tetragonal NbTiO4 in #123, [001] axis strained uniaxially by -0.8% by MACE-MPA-0 (machine-learned potential) → atomic volume 10.1 Å3/atom
TiO2-II, under biaxial strain of -0.75% in the (100) plane by GFN1-xTB (tight binding) → atomic volume 9.1 Å3/atom [measured: unstrained TiO2 (P42/mnm): volume = 10.40 Å³/atom (diffraction)]
trigonal SnSeTe in #164 by DFT (LDA) → atomic volume 27.3 Å3/atom
trigonal AlYO3 in #156, under biaxial strain of -1% in the (0001) plane by PET-OMat-S (machine-learned potential) → atomic volume 12.6 Å3/atom [measured: unstrained AlYO3 (P63/mmc): volume = 12.34 Å³/atom (diffraction)]
tetragonal Ca4RuMnO8 in #123 by PBE+U → atomic volume 12.5 Å3/atom
trigonal Ag5Pb2O6 in #162, [0001] axis strained uniaxially by -2.4% by PET-OMat-S (machine-learned potential) → atomic volume 15.8 Å3/atom [measured: unstrained Ag5Pb2O6 (P-31m): volume = 15.13 Å³/atom (diffraction)]
Ge in P43212 by DFT-PBE → atomic volume 21.6 Å3/atom [measured: volume = 20.45 Å³/atom (diffraction)]
cubic HgSe2 in #205 by PET-MAD-S 1.6 (machine-learned potential) → atomic volume 26.1 Å3/atom
AlB2-type CaSi2 by DFT-PBE → atomic volume 20.5 Å3/atom [measured: CaSi2 (P-3m1): volume = 22.25 Å³/atom (diffraction)]
antifluorite Rb2S in Fm-3m by CHGNet 0.3.0 (machine-learned potential) → atomic volume 39.8 Å3/atom [measured: volume = 37.31 Å³/atom (diffraction)]
cubic NiSc in #221, under biaxial strain of +1.5% in the (001) plane by DFT-PBEsol → atomic volume 15.5 Å3/atom [measured: unstrained NiSc (Pm-3m): volume = 15.94 Å³/atom (diffraction)]
monoclinic CoPt2NiGe4 in #6, [100] axis strained uniaxially by +0.8% by PET-OMat-S (machine-learned potential) → atomic volume 15.2 Å3/atom